| formula | symmetry | system | functional | remark | result | lab value |
|---|---|---|---|---|---|---|
| alumotantite (aluminum tantalate) | - | (001) face | r2SCAN | - | ionization energy 8.13 eV | - |
| orthorhombic K2Zn3Se4 | Ibam, orthorhombic | - | DD-RSH-CAM with spin-orbit coupling | - | calculated excess of the least direct gap over the band gap by DD-RSH-CAM 0.05 eV | - |
| NiFeV4O12 | P2/m | - | r2SCAN | the magnetic order is undecided | net magnetic moment 0.33 μB/atom | - |
| orthorhombic Hf3BeN | Cmcm, orthorhombic | (023) face | r2SCAN | - | surface energy 2.21 J/m2 | - |
| monoclinic SrZrSi2O7 | P2_1/c, monoclinic | - | r2SCAN | - | volume 13.4 Å³/atom | volume = 13.28 Å³/atom (295 K, diffraction) |
| orthorhombic ScCoB4 | Pbam, orthorhombic | - | r2SCAN | - | volume 8.6 Å³/atom | - |
| monoclinic Mg15CdTe8S8 | C2, monoclinic | - | HSEsol | - | formation energy -1.23 eV/atom | - |
| orthorhombic ZnAlSbTe | Pmn2_1, orthorhombic | - | G0W0 from r2SCAN (with r2SCAN's spin-orbit coupling added) | - | calculated least direct gap by G0W0 with spin-orbit coupling 2.25 eV; calculated excess of the least direct gap over the band gap by G0W0 with spin-orbit coupling 0.02 eV | - |